{"compound": "Gd4BiSbN4", "space_group": "#123", "method": "DFT-HSE06", "volume [Å³/atom]": 21.9}
{"compound": "Cu4ZnAl", "space_group": "C2/m", "method": "DFT-r2SCAN", "remark": "doubtful: it relaxed to a cell whose proportions differ from the given one's by over 8%", "volume [Å³/atom]": 12.2}
{"compound": "SrAg3", "space_group": "#59", "method": "DFT-r2SCAN", "volume [Å³/atom]": 24.3}
{"compound": "HfTiS3Se", "space_group": "Cm", "method": "r²SCAN+D3(BJ)", "volume [Å³/atom]": 21.5}
{"compound": "YCo2Mg3", "space_group": "#191", "method": "DFT-HSE06", "volume [Å³/atom]": 19.6}
{"compound": "CsRbK2Sr4Bi4", "space_group": "#107", "method": "WC", "volume [Å³/atom]": 46.3}
{"compound": "Ni5CuSb2", "space_group": "#166", "system": "R-3m order with 100% unlike pairs", "method": "DFT-r2SCAN", "volume [Å³/atom]": 12.8}
{"compound": "C14H18Br2At2N2", "space_group": "#2", "method": "DFT-PBEsol", "volume [Å³/atom]": 13.2}
{"compound": "Li3AgY4Se8", "space_group": "#164", "method": "PET-OMAD-S (machine-learned potential)", "volume [Å³/atom]": 22.6}
{"compound": "MoP", "space_group": "P-6m2", "system": "+2% biaxial strain in the (11-20) plane", "expt.": "unstrained MoP (P-6m2): volume = 14.35 Å³/atom (diffraction)", "method": "PBEsol+SOC", "volume [Å³/atom]": 14.5}
{"compound": "La4GeP2Se", "space_group": "#74", "method": "DFT-PBEsol", "volume [Å³/atom]": 27.5}
{"compound": "Zr4NiGaN2", "space_group": "P-6m2", "method": "PET-OMat-S (machine-learned potential)", "volume [Å³/atom]": 15.6}
{"compound": "TaNb2CrN4", "space_group": "#160", "method": "PET-OMat-S (machine-learned potential)", "volume [Å³/atom]": 10.4}
{"compound": "LiCuBi2Se4", "space_group": "#10", "method": "DFT-r2SCAN", "volume [Å³/atom]": 23.2}
{"compound": "Ti2Si5C7", "space_group": "R3m", "system": "-2.25% biaxial strain in the (0001) plane", "method": "DFT-PBEsol", "volume [Å³/atom]": 10.7}
{"compound": "MnCo4Ge6", "space_group": "#121", "method": "DFT-PBEsol", "volume [Å³/atom]": 14.2}
{"compound": "Zr4Co3NiSi4", "space_group": "I-42m", "system": "+0.5% biaxial strain in the (001) plane", "method": "SevenNet-0 (machine-learned potential)", "volume [Å³/atom]": 16.6}
{"compound": "BaIrPb", "space_group": "P4/nmm", "system": "at 6 GPa", "method": "PET-OMat-S (machine-learned potential)", "volume [Å³/atom]": 26.7}
{"compound": "K2SrPbSn2O7", "space_group": "#143", "method": "vdW-DF3-opt1", "volume [Å³/atom]": 20.0}
{"compound": "Mg3NbIr4", "space_group": "#139", "method": "DFT-PBEsol", "volume [Å³/atom]": 14.9}
{"compound": "ScAgGa", "space_group": "P-6m2", "method": "DFT-PBEsol", "volume [Å³/atom]": 17.9}
{"compound": "Zr2PtRu3Si4", "space_group": "#115", "method": "vdW-DF2", "volume [Å³/atom]": 16.9}
{"compound": "Kr", "space_group": "#194", "system": "at 4 GPa", "method": "r²SCAN+D3(BJ)", "volume [Å³/atom]": 32.1}
{"compound": "Na2ReF6", "space_group": "#164", "method": "DFT-PBEsol", "volume [Å³/atom]": 12.8}
{"compound": "Zr2Hf2PtSe10", "space_group": "#156", "system": "-1.5% uniaxial strain along [11-20]", "method": "rev-vdW-DF2", "volume [Å³/atom]": 24.1}
{"compound": "In4AlPAs4", "space_group": "#44", "method": "DFT-r2SCAN", "volume [Å³/atom]": 26.7}
{"compound": "Ti6NiAl", "space_group": "Pm-3", "system": "+1% biaxial strain in the (001) plane", "method": "DFT-PBEsol", "volume [Å³/atom]": 15.4}
{"compound": "Ta2WRu4Co", "space_group": "C2/m", "method": "vdW-DF3-opt1", "volume [Å³/atom]": 14.4}
{"compound": "YZnIn", "space_group": "#12", "method": "PET-MAD-S 1.6 (machine-learned potential)", "volume [Å³/atom]": 22.3}
{"compound": "hexagonal Cr2N", "system": "at 16 GPa", "expt.": "Cr2N (P-31m) at ambient pressure: volume = 9.97 Å³/atom (diffraction)", "method": "DFT-PBEsol", "volume [Å³/atom]": 8.9}
{"compound": "Ga7P5Sb2", "space_group": "#160", "system": "+0.75% biaxial strain in the (10-10) plane", "method": "DFT-PBEsol", "volume [Å³/atom]": 22.6}
{"compound": "ZrFePd2", "space_group": "#139", "method": "r²SCAN-L", "volume [Å³/atom]": 15.9}